{"formula": "Cr2CoPd", "sg": "P4/mmm", "xc": "PET-OMat-S (machine-learned potential)", "remark": "without LO-TO splitting", "highest optical phonon frequency at Γ [cm^-1]": 281}
{"formula": "tetragonal SiIn", "sg": "I-4m2", "case": "at 1 gigapascals", "xc": "DFT-PBEsol", "lattice parameter a [Å]": 5.296, "cell length c [Å]": 2.900, "density ρ [g cm⁻³]": 5.834, "average nearest-neighbor distance [Å]": 2.745, "minimum first-shell distance around Si [Å]": 2.745, "distance from Si to its farthest first-shell neighbor [Å]": 2.900}
{"formula": "trigonal Ge3Si5", "sg": "P3m1", "case": "under +1.12% shear between [1-100] and [0001]", "xc": "PBE0", "computed Eg [eV]": 1.8}
{"formula": "VW2MoS8", "sg": "P-6m2", "xc": "PBE+D3(BJ)", "DOS near EF (about ±0.4 eV) [states/eV per atom]": 0.157, "spin polarization around the Fermi energy [%]": -22.28, "largest local magnetic moment (spin contribution) [Bohr magnetons]": 0.727}
{"formula": "cubic Mn3Al", "sg": "Fm-3m", "xc": "DFT-r2SCAN", "remark": "not the ground state", "net spin moment [Bohr magnetons per atom]": 1.5}
{"formula": "tetragonal Pb2HfTiO6", "sg": "P4/mmm", "xc": "MACE-MPA-0 (machine-learned potential)", "atomic volume [Å3/atom]": 14}
{"formula": "monoclinic Sb4Ga3BN8", "sg": "Pm", "xc": "DFT-PBE", "atomic volume [Å3/atom]": 15}
{"formula": "orthorhombic TaCoAl2", "sg": "Fmmm", "xc": "DFT (LDA)", "DOS near EF (about ±0.4 eV) [states/eV per atom]": 1.004, "largest local magnetic moment (spin contribution) [Bohr magnetons]": 0.575}
{"formula": "Mg3ZnO4", "sg": "R-3m", "case": "at 3 GPa", "xc": "DFT-PBEsol", "atomic volume [Å3/atom]": 9}
{"formula": "rhombohedral Zn3InAlO6", "sg": "R3m", "case": "+1% strain applied along the [0001] axis", "xc": "PET-MAD-S 1.6 (machine-learned potential)", "atomic volume [Å3/atom]": 11}
{"formula": "InN", "xc": "MACE-MPA-0 (machine-learned potential)", "remark": "without LO-TO splitting", "highest optical phonon frequency at Γ [cm^-1]": 550, "measured": "InN (F-43m): highest zone-centre phonon = 457 cm⁻¹ (film, Raman scattering)"}
{"formula": "Ruddlesden–Popper Li2SrNb2O7", "sg": "Cmcm", "case": "-1% strain applied along the [010] axis", "xc": "DFT-PBEsol", "distance from Nb to its farthest first-shell neighbor [Å]": 2.100, "average transverse strain [%]": 0.364}
{"formula": "rhombohedral GeSc2SeTe3", "sg": "R3m", "xc": "rVV10", "remark": "doubtful: it includes the strain energy of another functional's geometry", "ΔEf [eV per atom]": -0.4}
{"formula": "alpha-SnSe", "sg": "Pnma", "case": "-2.4% biaxial strain in the (100) plane", "xc": "GW (G0W0@PBE)", "computed direct band gap [eV]": 0.722, "measured": "unstrained SnSe (orthorhombic layered Pmcn, Pnma): smallest direct gap = 1.05 eV (300 K, polarised white-light reflection/transmission)"}
{"formula": "orthorhombic In2AlN3", "sg": "Cmc2_1", "xc": "DFT-PBEsol", "hole effective mass mh* harmonically averaged over directions [m_e]": 0.286}
{"formula": "cubic HGaO2", "sg": "P2_13", "xc": "DFT-r2SCAN", "relative energy vs. the Pmn21 polymorph [meV atom⁻¹]": 102.0}